Compound	Space group	Case	Method	Remark	Result	lab value
Be2 K2 Te4 Zn1	Pnma	-	r2SCAN+rVV10	-	E_f -0.72 eV/atom	-
LiY2CuSe4	Pmn21	-	r²SCAN	-	compression modulus 58 GPa	-
ZrTeF2	P4/nmm	-	r²SCAN	-	E_f -2.82 eV/atom	-
TlAgS	Pnma	-	the study of doping limits (r2SCAN, against HSE06's band edges)	-	EC − EF at the n-type doping limit 0.29 eV	-
NaSc3O5	C2/m	-	r2SCAN+rVV10	-	total magnetic moment per atom 0.00 μB/atom	-
O18 Sr11 Ta3	P3̄	-	r²SCAN	-	density 6.01 g cm⁻³; decomposition energy ΔEd (compound minus competing phases) 37 meV per atom; crystal binding energy relative to isolated atoms 6.08 eV/atom	-
Cd1 Li2 Se4 Si1	P4̄2₁m	-	r²SCAN	-	V/N 24.5 Å3/atom	-
As4 Sr3	Fdd2	-	r2SCAN+rVV10	-	E_f -1.16 eV/atom	-
Bi1 Ca2 O6 V1	Cmc2₁	-	r²SCAN	-	total magnetic moment per atom 0.00 μB/atom	-
MoGeSi	P4/nmm	-	r²SCAN	-	compression modulus 194 GPa	-
Ag1 In1 S4 Zn2	I4̄2m	-	r²SCAN	-	total magnetic moment per atom 0.00 μB/atom	-
hexagonal neodymium sesquioxide	-	-	HSE	-	V/N 15.4 Å3/atom	Nd2O3 (P321): volume = 15.35 Å³/atom (diffraction)
Gd₂Hf₂O₇ (gadolinium hafnate)	Pmm2	-	r²SCAN	the magnetic order is undecided	site magnetic moment (max.) 6.85 μB; magnetisation μ0M 0.00 T; E(lowest non-FM order) − E(FM) -2.5 meV per magnetic atom	-
N6 Ti5	P4̄m2	-	r²SCAN	-	area fraction of the dominant facet family in the Wulff shape 92 %; particle flatness (Wulff model) 23.37; elongation of the equilibrium crystal shape 1; Wulff shape sphericity Ψ 0.27	-
NdTaO4	I222	-	GGA-PBEsol	4f moments left out	total magnetic moment per atom 0.00 μB/atom	-
Be1 Te2 Zn1	Pna2₁	H interstitial	r2SCAN+rVV10	-	binding energy (BE) of one additional H atom -1.94 eV; relaxation volume Ω_rel of an interstitial hydrogen atom 3.7 Å³; change in total cell magnetisation on addition of one hydrogen atom 0.00 μB	-
BaY₂O₄ (barium yttrium oxide)	Pnma	(001)-oriented surface	r²SCAN	-	surface energy per unit area 0.93 J/m2	-
Pd2Sc23Ga7O48	P1	-	HSE	-	total magnetic moment per atom 0.00 μB/atom	-
Ba20OTe19	P-1	-	r2SCAN+rVV10	-	density 5.03 g cm⁻³; decomposition energy ΔEd (compound minus competing phases) 39 meV per atom; crystal binding energy relative to isolated atoms 4.49 eV/atom	-
Be4ZrN4	P2/c	-	r²SCAN	-	compression modulus 210 GPa	-
Cd1 S8 Sn4	F4̄3m	-	r2SCAN+U	-	E_f -0.45 eV/atom	-
As1 Ge8 Mo1 Si7 Sn15	P1	-	r²SCAN	-	E_f 0.17 eV/atom	-
C15 Hf8 Sc4 Ta4	P2/c	-	r²SCAN	the magnetic order is undecided	total magnetic moment per atom 0.02 μB/atom	-
Ba1 Ge1 O4 Sr1	P2₁2₁2₁	-	GGA-PBEsol	-	E_f -2.58 eV/atom	-